DFT results

We ran DFT-PBE on Al1 Ga1 In2 S6 in #187 (pressure: 2 GPa) and found that its computed band gap is 0.31 eV.
We ran DFT-r2SCAN on As2 In4 N1 P1 in #1 (ordered Cm structure with 54% unlike-atom pairs) and found that its computed band gap is 0.00 eV.
When Ga2 In1 N2 Sb1 in #156 is calculated with LAK, the computed band gap is 0.00 eV.
We ran HSE06@PBE on ordered Ge0.5Si0.5O2 in #65 (at the lattice parameters of HfSiO4) and found that its computed band gap is 3.06 eV.
When C1 O2 Sn2 in #119 is calculated with HSE06@PBE, the computed band gap is 1.25 eV.
We ran GLLB-SC on a sheet of CuI (+3% uniaxial strain in its plane, at right angles to a shortest lattice vector) and found that its computed band gap is 4.19 eV.
We ran RPBE on strontium magnesium niobate in #164 (+1% [11-20] uniaxial strain, lateral dimensions fixed) and found that its computed band gap is 2.75 eV.
When high cristobalite (silica) is calculated with HSE06@PBE, the computed band gap is 7.18 eV. In experiments on SiO2 (phase not stated), the band gap is 8.95 eV.
We ran PBE+D3(BJ) on Al1 Ga2 N3 in #156 (-0.8% (10-10) biaxial strain) and found that its computed band gap is 2.55 eV. In experiments on Al1 Ga2 N3 (alloy, P63mc), the band gap is 4.09 eV (film, photoluminescence peak).
When ordered In0.5Al1.5O3 in #146 is calculated with GW (G₀W₀@PBEsol), the computed band gap is 5.84 eV.
We ran revTPSS on Bi1 In2 P1 in #160 and found that its computed band gap is 0.00 eV.
We ran DFT-PBEsol on antifluorite lithium sulfide and found that its computed band gap is 3.22 eV.
When Cr1 N2 Nb1 in #156 is calculated with DFT-PBE, the computed band gap is 0.00 eV.
When H4PF in P63mc is calculated with HSE06@PBE, the computed band gap is 7.19 eV.
When Hf1 O8 Si2 Zr1 in #119 (pressure: 3 GPa) is calculated with HSE06@PBE, the computed band gap is 7.04 eV.
We ran DFT-PBEsol on Ba2 O6 Sn1 Ti1 in #123 (-0.75% [100] uniaxial strain) and found that its computed band gap is 1.83 eV.
When 24R-zinc sulphide is calculated with DFT-PBE, the computed band gap is 2.03 eV. Experimentally, ZnS (phase not stated) has a band gap of 3.7 eV (0 K).
We ran PBEsol0 on C3 Ge2 Sn1 in #156 and found that its computed band gap is 1.42 eV.
When ordered Sc0.5Ga0.5N in #156 is calculated with DFT-PBEsol, the computed band gap is 2.03 eV.
We ran r²SCAN+rVV10 on TaSSe in P63mc (at 1 GPa) and found that its computed band gap is 0.00 eV. When TaSSe (phase not stated) at ambient pressure is measured, the band gap is 0 eV (a metal, no gap).
When La2 N1 P1 in #166 (+0.5% (0001) biaxial strain) is calculated with DFT-PBE, the computed band gap is 0.00 eV.
We ran DFT-r2SCAN on ordered NiGe0.5Si0.5 in #26 (+3% [100] uniaxial strain) and found that its computed band gap is 0.00 eV.
When Al4PAs3 in Pmm2 is calculated with HSE06@PBE, the computed band gap is 1.97 eV.
We ran PW91 on Bi1 K1 Tl2 in #225 and found that its computed band gap is 0.00 eV.
We ran DFT-PBEsol on Fe1 Mn1 Ni3 Pd3 in #99 ((001)-plane biaxial strain: -1.5%, cell clamped out of plane) and found that its computed band gap is 0.00 eV.
When fluorite-type PtSn2 in Fm-3m (-1.6% biaxial strain in the (001) plane) is calculated with DFT-PBE, the computed band gap is 0.00 eV.
We ran HSE06@PBE on γ-dicalcium silicate (-1.5% (001) biaxial strain) and found that its computed band gap is 6.06 eV.
When TiO2 in P3221 is calculated with DFT-HSE06, the computed band gap is 4.94 eV. Measurements on TiO2 (phase not stated) find a band gap of 3.03 eV (0 K).
We ran DFT (LDA) on ordered Mg0.5Zn0.5Cl2 in #12 ((100)-plane biaxial strain: +1.6%, cell clamped out of plane) and found that its computed band gap is 4.00 eV.
When Sb4 Sc3 Y1 in #166 is calculated with DFT-PBEsol, the computed band gap is 0.00 eV.
We ran DFT-r2SCAN on Ag1 Cu2 Pd3 Sn2 in #6 (+1.6% (001) biaxial strain) and found that its computed band gap is 0.00 eV.
We ran SCAN on ScHg3C in Pm-3m and found that its computed band gap is 0.00 eV.